Calculations on cubic spinel zinc indate with r2SCAN0 (remark: without LO-TO splitting) yield a top zone-centre optical mode of 631 cm⁻¹.
With DFT-r2SCAN, we obtain for Be3CdS4 (space group No. 160) a volume per atom of 16.8 Å3/atom.
Calculations on potassium lanthanum sulfide (space group No. 166) with r2SCAN+rVV10 yield a volume per atom of 28.7 Å3/atom. In the lab, KLaS2 (R-3m) shows a volume of 28.79 Å³/atom (300 K, diffraction).
Calculations on Nb3CoS6 (space group No. 182) with r2SCAN, with independent particles yield an extinction coefficient k of the film at 365 nm of 1.82 and a film refractive index at 365 nm of 3.14.